PuH$_{3}$ [P6$_{3}$/mmc], C at the H position (9-fold site), 5.56% C by TASK (remark: not the ground state) => density of electronic states g(E) within roughly 0.4 eV on either side of the Fermi level 0.515 states/eV per atom, electron spin polarization in an energy window around E$_{F}$ 97.66 %, net magnetic moment of the simulation cell (spin only) 27 μB, largest local magnetic moment (spin contribution) 4.922 μB
Ti4N2PSb [P-6m2] by DFT-PBEsol => density of electronic states g(E) within roughly 0.4 eV on either side of the Fermi level 0.555 states/eV per atom
Ca2InGa3Al4 [P-4m2] by DFT-r2SCAN => density of electronic states g(E) within roughly 0.4 eV on either side of the Fermi level 0.249 states/eV per atom
NaBaTa$_{2}$O$_{6}$ [C2/m], S at the O position (site 2 of 2), 1 in 18 by DFT-HSE06 => density of electronic states g(E) within roughly 0.4 eV on either side of the Fermi level 0.154 states/eV per atom
Sc$_{5}$HfN$_{6}$ [C2/m] by r²SCAN+SOC => density of electronic states g(E) within roughly 0.4 eV on either side of the Fermi level 0.124 states/eV per atom
Ba$_{2}$AgZn$_{7}$ [P-4m2], Al at the Zn position (site 3 of 5), 1 in 28 by DFT-HSE06 => density of electronic states g(E) within roughly 0.4 eV on either side of the Fermi level 0.532 states/eV per atom
La3Sc2Ge3 [P63/mcm], neutral Ge-on-Sc antisite, 32-atom cell by DFT-HSE06 => density of electronic states g(E) within roughly 0.4 eV on either side of the Fermi level 0.628 states/eV per atom
Ti$_{2}$WMoTe$_{8}$ [Pmm2], neutral Te-site vacancy (next to 1 Mo and 2 Ti), 24-atom cell by DFT-HSE06 => density of electronic states g(E) within roughly 0.4 eV on either side of the Fermi level 0.321 states/eV per atom
Pt$_{9}$In$_{2}$Bi [P4/mmm] by mBEEF => density of electronic states g(E) within roughly 0.4 eV on either side of the Fermi level 0.478 states/eV per atom
MgScGa [P31m], Si at the Ga position (next to 6 Mg and 3 Sc), 1 in 9 by r²SCAN+SOC => density of electronic states g(E) within roughly 0.4 eV on either side of the Fermi level 0.490 states/eV per atom
RuPdGa2 [Fm-3m], neutral Ga-on-Pd antisite, 32-atom cell by vdW-DF => density of electronic states g(E) within roughly 0.4 eV on either side of the Fermi level 0.507 states/eV per atom
orthorhombic YVO$_{3}$ by DFT-PBEsol => density of electronic states g(E) within roughly 0.4 eV on either side of the Fermi level 0.476 states/eV per atom, electron spin polarization in an energy window around E$_{F}$ 97.00 %, largest local magnetic moment (spin contribution) 1.536 μB; vs experimental value: ordered moment = 1.6 μB (distorted perovskite, below 71 K, for V, neutron scattering)
ZrAuGa [Pnma], Zn substituting for Ga, 1 in 8 by DFT-PBEsol (remark: doubtful: the cells may differ in a second way, such as a distortion that only some of them made, so their differences needn't come from the stated change) => density of electronic states g(E) within roughly 0.4 eV on either side of the Fermi level 0.674 states/eV per atom
Ba$_{3}$Pt$_{7}$Ga$_{2}$ [C2/m], Au at the Pt position (6-fold site), 1 in 21 by BEEF-vdW => density of electronic states g(E) within roughly 0.4 eV on either side of the Fermi level 0.379 states/eV per atom
Ba$_{2}$Mg$_{3}$Ag [R-3m], Zr at the Ba position, 1 in 8 by DFT-HSE06 => density of electronic states g(E) within roughly 0.4 eV on either side of the Fermi level 0.727 states/eV per atom
Hf$_{4}$GaAlN$_{2}$ [P-6m2] by DFT-PBEsol => density of electronic states g(E) within roughly 0.4 eV on either side of the Fermi level 0.321 states/eV per atom